Calculations on Sn replacing Ga in rhombohedral GaLaO$_3$ (substitution level 1/8) with r²SCAN yield a cell parameter a of 5.594 Å, a lattice parameter c of 13.50 Å, an average bond length at the dopant site (6 nearest neighbors) of 2.106 Å and a ΔV/V (per-atom volumes) of 3.444 %.
Calculations on ZrFe5Ga7 (space group C2) with r²SCAN yield a cell parameter a of 9.926 Å, a unit cell dimension b of 8.545 Å and a lattice parameter c of 5.031 Å.
With r²SCAN, we obtain for Fe substituting for Mn in MnGa12 (space group Im-3) (1 in 4) a cell parameter a of 7.607 Å, an average bond length at the dopant site (12 nearest neighbors) of 2.726 Å and a ΔV/V (per-atom volumes) of -0.464 %.
With r²SCAN, we obtain for CuAsSe$_2$ (space group Pna2$_1$) a cell parameter a of 7.554 Å, a unit cell dimension b of 8.050 Å, a lattice parameter c of 6.253 Å, a calculated density of 5.178 g/cm^3, an average nearest-neighbour interatomic distance of 2.373 Å and a smallest interatomic separation of 2.364 Å.
With HSE06, we obtain for AlPTe$_2$Se$_2$ (space group P1) a cell parameter a of 6.167 Å, a unit cell dimension b of 6.202 Å, a lattice parameter c of 6.334 Å, a calculated density of 4.226 g/cm^3, an average nearest-neighbour interatomic distance of 2.335 Å and an average bond length from Al to its 4 closest atoms of 2.526 Å.
With PBEsol, we obtain for FeCuCa$_2$O$_3$Se (space group P4/nmm) a cell parameter a of 3.796 Å, a lattice parameter c of 15.16 Å, a calculated density of 4.965 g/cm^3, an average nearest-neighbour interatomic distance of 2.149 Å and a smallest interatomic separation of 1.905 Å. As measured, it has a = 3.86, c = 15.299 Å (powder XRD).
Calculations on PtNi8 (space group I4/mmm) with PBEsol yield a cell parameter a of 7.484 Å, a lattice parameter c of 3.527 Å, a calculated density of 11.17 g/cm^3, an average nearest-neighbour interatomic distance of 2.438 Å and a smallest interatomic separation of 2.427 Å.
Calculations on Mg3Y3Ir2Al (space group P31m) with r²SCAN yield a cell parameter a of 7.293 Å and a lattice parameter c of 4.180 Å.
With PBEsol, we obtain for rock-salt ZnO (space group Fm-3m) a cell parameter a of 4.274 Å, a calculated density of 6.922 g/cm^3, an average nearest-neighbour interatomic distance of 2.137 Å and an average bond length from Zn to its 6 closest atoms of 2.137 Å. As measured, it has a = 4.27 Å (rock salt, 298 K, high-pressure phase, extrapolated to zero pressure, high-pressure X-ray diffraction) and a density of 6.91 g/cm³ (rock salt).
Calculations on Pt replacing Ag in In$_6$AgBa (space group P4/mmm) (substitution level 1/4) with r²SCAN yield a cell parameter a of 4.948 Å, a lattice parameter c of 9.003 Å, an average bond length at the dopant site (8 nearest neighbors) of 2.820 Å and a ΔV/V (per-atom volumes) of -1.229 %.
With r²SCAN, we obtain for I replacing Te (site 1 of 2) in Al$_2$Cu$_2$SeTe$_3$ (space group C2) (8.33% I doping) a cell parameter a of 13.12 Å, a unit cell dimension b of 5.942 Å, a lattice parameter c of 5.983 Å, an average bond length at the dopant site (4 nearest neighbors) of 2.811 Å and a ΔV/V (per-atom volumes) of 1.304 %.
Calculations on In3GaAl4N8 (space group R-3m) with r²SCAN yield a cell parameter a of 3.036 Å and a lattice parameter c of 60.23 Å.
With r²SCAN, we obtain for Se replacing Ga (site 2 of 2) in monoclinic Ga$_2$S$_3$ (space group Cc) (8.33% Se doping) a cell parameter a of 11.31 Å, a unit cell dimension b of 6.565 Å, a lattice parameter c of 7.100 Å, an average bond length at the dopant site (4 nearest neighbors) of 2.575 Å and a ΔV/V (per-atom volumes) of 3.423 %.
With r²SCAN, we obtain for Y2Ni2Ga (space group Immm) a cell parameter a of 4.172 Å, a unit cell dimension b of 5.325 Å, a lattice parameter c of 8.264 Å, a calculated density of 6.601 g/cm^3, an average nearest-neighbour interatomic distance of 2.636 Å and a smallest interatomic separation of 2.480 Å.
With r²SCAN, we obtain for Pd replacing Y (8-fold site) in Mn5Si3-type Y$_5$Si$_3$ (5% Pd doping) a cell parameter a of 8.480 Å, a lattice parameter c of 6.302 Å, an average bond length at the dopant site (8 nearest neighbors) of 2.945 Å and a ΔV/V (per-atom volumes) of -1.074 %.
Calculations on Fe replacing Ga in ZnGaInO$_4$ (space group R3m) (substitution level 1/7) with r²SCAN yield a cell parameter a of 3.312 Å, a lattice parameter c of 25.80 Å, an average bond length at the dopant site (5 nearest neighbors) of 1.960 Å and a ΔV/V (per-atom volumes) of 0.262 %.